DFT results

Crystal, Symmetry, System, expt., Method, Volume [Å3/atom]
tetragonal SmFe2C2, I4/mmm, -, -, AM05+U, 11.5
TlSe-type InGaTe2, I4/mcm, +1% uniaxial strain along [100], -, r²SCAN, 31.1
orthorhombic Y2TaN3O, Immm, pressurized to 5 GPa, -, r²SCAN+D3(BJ), 13.1
D1a WNi4, -, biaxially strained by +1.5% in the (110) plane, unstrained WNi4 (I4/m): volume 11.67 Å³/atom (diffraction), PBEsol, 11.4
orthorhombic ordered Sn0.5Si0.125Ge0.375, Pmm2, -, -, SevenNet-l3i5 (machine-learned potential), 28.8
hexagonal ordered Hf0.125Ti0.875S, P-6m2, -, -, GFN1-xTB (tight binding), 16.4
HgCdSeTe, P-4m2, -, -, PET-OMat-S (machine-learned potential), 33.4
rhombohedral Al7N5As2, R3m, -, -, MACE-MPA-0 (machine-learned potential), 13.8